Computed values

Y8O8STe3 (space group P4/mmm) by PBE0@PBE => theoretical smallest direct gap 3.325 eV
WNbS₃Se (space group C2/m), -0.75% biaxial strain in the (100) plane by PBE+D3(BJ) => lattice constant a 24.98 Å, lattice constant b 3.235 Å, lattice constant c 5.606 Å, density 6.787 g/cm³, mean distance to the nearest neighbour 2.438 Å, shortest distance from Se to its first shell of neighbours 2.542 Å
ordered MoS₁.₅Se₀.₅, 2D sheet by PBEsol (remark: doubtful) => ionization energy 5.6 eV
ZnPbSSe (space group P3m1) by PBEsol => density 5.941 g/cm³, mean distance to the nearest neighbour 2.503 Å, lattice constant a 3.897 Å, lattice constant c 8.150 Å, mean distance from the Pb site to its 4 nearest neighbours 2.932 Å
MnCdTe₂ (space group Cm), +1.5% biaxial strain in the (001) plane, other dimensions held by PBEsol => mean distance to the nearest neighbour 2.729 Å, shortest distance from Cd to its first shell of neighbours 2.815 Å, longest distance from Cd to its first shell of neighbours 2.835 Å
Pt3Pd3Si2 (space group Pmmm) by PBE => density of states within about 0.2 eV of the Fermi level 0.330 states/eV per atom
AgCuNiIn (space group F-43m) by PBE => density of states within about 0.2 eV of the Fermi level 0.452 states/eV per atom, mean Fermi velocity 7.986 10⁵ m/s
WMgSr₂O₆ (space group I4/m), +2% biaxial strain in the (001) plane, other dimensions held by r2SCAN => energy relative to the unstrained cell 9.459 meV/atom, mean in-plane stress, positive in tension 5.806 GPa
Ni₂PdPtSi₄ (space group Pm), -2% biaxial strain in the (001) plane by PBE => lattice constant a 5.303 Å, lattice constant b 3.403 Å, lattice constant c 6.002 Å, density 8.143 g/cm³, mean distance to the nearest neighbour 2.355 Å, shortest distance from Pd to its first shell of neighbours 2.342 Å
Ga₃PbCo₃Mn (space group R3), +2% biaxial strain in the (0001) plane, other dimensions held by PBEsol (remark: doubtful) => density of states within about 0.2 eV of the Fermi level 0.435 states/eV per atom, spin polarisation near the Fermi level -23.08 %
fluorite CaF₂, +1% biaxial strain in the (111) plane, other dimensions held by LDA => hole mass (harmonic mean over directions) 1.832 m_e, energy relative to the unstrained cell 1.735 meV/atom, mean in-plane stress, positive in tension 2.166 GPa
Ta₂O₅ (space group Cmmm) by PET-OMAD-S (machine-learned potential) => volume 14 Å³/atom; vs measured: Ta2O5 (Pmmm): volume 12.73 Å³/atom (diffraction)
TaMnFe4 (space group P-6m2) by PBE => theoretical band gap 0.0 eV
beta-BeO, -2% biaxial strain in the (001) plane by PBE (remark: without LO-TO splitting) => top optical phonon 965 cm-1; vs measured: unstrained BeO (bromellite, P63mc): highest zone-centre phonon 1097 cm⁻¹ (Raman)
cubic AlLaO₃ (space group Pm-3m), -1% biaxial strain in the (001) plane by HSE06 => theoretical band gap 4.6 eV; vs measured: unstrained AlLaO3 (perovskite): band gap 5.6 eV (d-state bandgap)
ordered Cd₀.₅Zn₀.₅O (space group P3m1), at 10 GPa by PBE+U (remark: without LO-TO splitting) => top optical phonon 592 cm-1
In₃Ru (space group P4₂/mnm), +1.2% biaxial strain in the (001) plane by r2SCAN => lattice constant a 7.114 Å, lattice constant c 7.207 Å, density 8.113 g/cm³, mean distance to the nearest neighbour 2.689 Å, shortest distance from Ru to its first shell of neighbours 2.686 Å, longest distance from Ru to its first shell of neighbours 3.144 Å; vs measured: unstrained In3Ru (P42/mnm): a = 7.003, c = 7.247 Å (diffraction)
MoHfK₂S₆ (space group P4/mmm), at 6 GPa by LAK => volume 22 Å³/atom
CoRu (space group P3m1), -2% biaxial strain in the (0001) plane by MACE-MPA-0 (machine-learned potential) => energy relative to the unstrained cell 17.60 meV/atom, mean in-plane stress, positive in tension -11.76 GPa
2H delafossite GaCuO₂, -1% biaxial strain in the (0001) plane by GW (G0W0@PBE) => theoretical smallest direct gap 2.704 eV; vs measured: unstrained GaCuO2 (Pna21): band gap 1.47 eV (powder, diffuse reflectance absorption edge)
MnBi2Te4, sheet, +1.5% biaxial strain in its plane by PBEsol => largest spin moment on one atom 4.178 μB, energy relative to the unstrained cell 2.800 meV/atom, mean in-plane stress, positive in tension 1.390 N/m
HfZrO4 (space group P4/mmm) by r2SCAN => volume 11 Å³/atom
Sc₂Ga₅InN₈ (space group P-42m), +2% uniaxial strain along [001] by GFN1-xTB (tight binding) => energy relative to the unstrained cell 1.327 meV/atom, uniaxial stress, positive in tension 1.809 GPa
InF₃ (space group R-3c) by HSE06 => theoretical smallest direct gap 6.172 eV; vs measured: band gap 8.2 eV